First-principles data

Fe₆B₂Si [Immm], neutral iron vacancy (V_Fe) (3-fold site), 36-atom cell, from the pure elements by PBEsol => E_form 1.92 eV
perovskite GdInO₃ by PBEsol => cell volume per atom 13.1 Å³ per atom; vs experimental value: GdInO3 (P63cm): volume = 14.27 Å³/atom (273 K, diffraction)
ZrTa₂AlC₂ [P6₃/mmc], neutral aluminum vacancy (V_Al), 48-atom cell by r²SCAN => average nearest-neighbor outward relaxation at the defect site -0.013 Å, largest host-atom relaxation distance 0.090 Å
MnFe₈Pt₂Pd [Pm], neutral iron vacancy (V_Fe) (site 1 of 5), 24-atom cell, from the pure elements by r²SCAN (remark: not the ground state; doubtful: it includes the strain energy of another functional's geometry) => E_form 1.20 eV